With HSE, we obtain for A15 V3Ga (remark: without LO-TO splitting) a highest zone-center phonon of 267 cm-1.
Calculations on MnZn4 (space group Im-3m) with HSE (remark: not the ground state) yield a formation energy of 0.34 eV/atom.
With rMGGAC, we obtain for In4AlGaAs4Sb2 (space group P1) a calculated band gap of 1.07 eV.
With GGA-PBEsol, we obtain for CaInAlCl2F4 (space group C2) a calculated band gap of 3.68 eV.
With HSE, we obtain for Ga5PBi3Sb (space group R3m) a formation energy of -0.10 eV/atom.
With HSE, we obtain for Ba2GeTe5 (space group Cm) a formation energy of -1.02 eV/atom.
With HISS+SOC, we obtain for Ba2LiAuAs2 (space group P-6m2) (+1% biaxial strain in the (10-10) plane) a volume of 27.4 Å³/atom.
With LDA, we obtain for AgHg2GaTe4 (space group I-42m) an elastic constant C44 of 23.47 GPa, a Poisson's ratio (Hill average) of 0.349, a longitudinal speed of sound in a polycrystal of 3.173 km/s, a transverse speed of sound in a polycrystal of 1.527 km/s and an elastic Debye temperature of 161.7 K.
With rSCAN, we obtain for Li2PbGeS4 (space group I-42m) a calculated smallest direct gap of 2.671 eV.
Calculations on Cs2CaI4 (space group I4/mmm) with r²SCAN yield a volume of 51.8 Å³/atom.
With r²SCAN, we obtain for NbSi2 (space group Cmcm) a volume of 15.0 Å³/atom. When NbSi2 (P6222) is measured, the volume is 14.60 Å³/atom (diffraction).
Calculations on BaZnIn3 (space group I4mm) with vdW-DF2 yield a lowest optical phonon at the zone centre (negative if imaginary) of 32.19 cm⁻¹.
Calculations on RuPt (space group I41/amd) with r²SCAN+SOC yield a calculated band gap of 0.00 eV.
Calculations on TaVSi2P2 (space group P4mm) (on the lattice of TaVSi2As2) with PET-OMat-S (machine-learned potential) (remark: without LO-TO splitting) yield a highest zone-center phonon of 410 cm-1.
With r²SCAN+D3(BJ), we obtain for HfZrTiS6 (space group Cm) (+1.2% uniaxial strain along [010]) an energy relative to the unstrained cell of 1.333 meV/atom and a uniaxial stress, positive in tension of 1.651 GPa.
With GGA-PBEsol, we obtain for V2Pt3Pd (space group Pmm2) an elastic Debye temperature of 386.9 K.
With GGA-PBEsol, we obtain for Na2ZnSiTe4 (space group I-4) a formation energy of -0.46 eV/atom.
Calculations on CdHg2STe2 (space group P3m1) with PET-OMat-S (machine-learned potential) yield a volume of 33.2 Å³/atom.
Calculations on K4Na2PBi (space group P-6m2) with HSE (remark: without LO-TO splitting) yield a highest zone-center phonon of 172 cm-1.
Calculations on CoNi2Pd (space group R-3m) with GGA-PBEsol yield a volume of 11.6 Å³/atom.
Calculations on BaSrAgZn (space group R3m) with GGA-PBEsol (remark: without LO-TO splitting) yield a highest zone-center phonon of 157 cm-1.
Calculations on HfSnPtSe6 (space group R3) with HSE06+D3(BJ) yield an elastic constant C44 of 12.93 GPa.
With HSE, we obtain for PbZnSe2 (space group Pmn21) (on the lattice of HgZnSe2) (remark: doubtful: a control may not isolate what it is meant to, or may not be quite as described) a calculated smallest direct gap of 1.674 eV.
Calculations on K2MoOBr5 (space group I4mm) with DD-PBE0 yield a magnetic moment of 0.11 μB/atom.